DFT results

According to DFT-PBEsol, a P dopant on a C site (PC) in orthorhombic C1 N1 Ta1 W1 in Pmm2, no. 25 (1 in 8) has an a-axis lattice constant of 2.869 Å, a unit-cell parameter b of 2.945 Å, a cell parameter along the c axis of 5.099 Å, a ⟨dNN⟩ (dopant site, 6-fold coordination) of 2.322 Å and a ΔV/V (per-atom volumes) of 2.524 %.

At the rSCAN level, monoclinic N3 Nb1 Ti1 V1 in C2, no. 5 shows a density of states within about 0.4 eV of the Fermi energy of 0.543 states/eV per atom.

At the PET-OMat-S (machine-learned potential) level, the (11-20) CuPt-ordered Ga0.5Al0.5As surface in R3m, no. 160 (6.0 Å film) shows a γ_surf of 0.67 J m⁻².

According to rVV10, a freestanding sheet of monoclinic ordered Hf0.5Zr0.5S1.5Te0.5 in Cm, no. 8 (1 layer) (remark: doubtful) has a work function Φ of 5.13 eV.

According to DFT-PBE, rhombohedral Al1 Bi1 O6 Sc2 in R-3, no. 148 has an average high-frequency dielectric constant of 4.946, a direction-averaged n(0) of 2.224 and an optical anisotropy Δn (ne − no) of -0.371.

According to TASK, a Cu dopant on a Mg site (CuMg) (next to 2 As and 3 Br) in hexagonal As1 Br3 Cl2 Mg4 in P-62m, no. 189 (25% Cu) (remark: doubtful) has a total spin magnetic moment of the cell of 0.200 μ_B and a maximum local spin moment of 0.063 μ_B.

According to DFT-PBEsol, a freestanding sheet of Mo1 Se2 has an electron affinity of 3.79 eV.

According to DFT-r2SCAN, trigonal ordered Ta0.75Nb0.25Cr2 in P3m1, no. 156 has a heat of formation of 0.09 eV per atom.

According to DFT-PBEsol, the (11-20) hexagonal N2 W1 surface in P-6m2, no. 187 (7.2 Å film) has a theoretical band gap of 0.00 eV.

At the DFT-r2SCAN level, the (11-20) rhombohedral Ag1 Co1 O2 surface in R-3m, no. 166 (8.5 Å film) shows a γ_surf of 1.67 J m⁻².

According to PET-MAD-S 1.6 (machine-learned potential), triclinic B4 Cu1 Ir4 Pd2 Zn1 in P1, no. 1 has a mean atomic volume of 12.2 A^3/atom.

At the DFT (LDA) level, a freestanding sheet of monoclinic Re1 S3 Te1 W1 in P21/m, no. 11 (2 layers) shows a theoretical band gap of 0.00 eV.

At the WC level, hexagonal Ge2 Mn3 Pd3 Si1 in P-62m, no. 189 (remark: doubtful: it includes the strain energy of another functional's geometry) shows a mixing energy relative to MnPdGe and MnPdSi in the P-62m structure of -12.51 meV per atom.

At the HSE03 level, wurtzite MgTe shows a theoretical largest energy gap near the Fermi level of 3.096 eV and a theoretical energy gap between occupied and unoccupied states of 3.096 eV. Experimentally, MgTe (P63mc) has a band gap of 3.49 eV (β, wurtzite, direct).

At the GLLB-SC level, the (1 1 0) orthorhombic B1 C2 P1 surface in P2221, no. 17 (5.7 Å film) shows a theoretical band gap of 0.32 eV.

According to DFT-r2SCAN, a neutral vacant Mg site (VMg) in antifluorite Mg2Ge in Fm-3m, no. 225 (24-atom cell) (remark: doubtful) has a total spin magnetic moment of the cell of 0.295 μ_B and a maximum local spin moment of 0.026 μ_B.

At the WC level, tetragonal ordered W0.5Mo0.5 in P4/mmm, no. 123 shows a density of states within about 0.2 eV of the Fermi energy of 0.542 states/eV per atom.

According to PBE+D3(BJ), a freestanding sheet of hexagonal ordered GaTe0.5Se0.5 in P63mc, no. 186 (2 layers) (remark: doubtful) has an IP of 4.80 eV.

According to DFT-r2SCAN, the (11-20) rhombohedral Hf1 Ta1 surface in R-3m, no. 166 (10.6 Å film) has a density of states within about 0.2 eV of the Fermi energy of 1.224 states/eV per atom.

At the DFT-HSE06 level, the (10-10) surface of wurtzite InAs in P63mc (14.9 Å film) shows a theoretical minimum direct energy gap of 1.048 eV. Experiment gives InAs (wurtzite, P63mc) a band gap of 0.44 eV (nanostructure, 300 K, polarized photocurrent spectroscopy).

At the DFT-PBEsol level, the (11-20) trigonal Al1 As2 In2 Sb1 surface in P3m1, no. 156 (4.3 Å film) shows an IP of 5.15 eV.

At the DFT-PBE level, a sheet of In2TeS (remark: doubtful: it includes the strain energy of another functional's geometry) shows a heat of formation of -0.41 eV per atom.

At the DFT-PBE level, an Al substitutional (AlNi) in cubic Ni in Fm-3m, no. 225 (1 in 27) shows a density of states within about 0.4 eV of the Fermi energy of 1.470 states/eV per atom, a degree of spin polarisation around EF of -62.46 %, a total spin magnetic moment of the cell of 14.87 μ_B and a maximum local spin moment of 0.650 μ_B.

At the DFT-PBEsol level, a Nb dopant on a W site (NbW) in a sheet of Se1 Te1 W1 (14.3% Nb) (remark: doubtful: the moment doesn't fit the electron count, so bands are partly filled on this k-mesh) shows a total spin magnetic moment of the cell of 0.546 μ_B and a maximum local spin moment of 0.110 μ_B.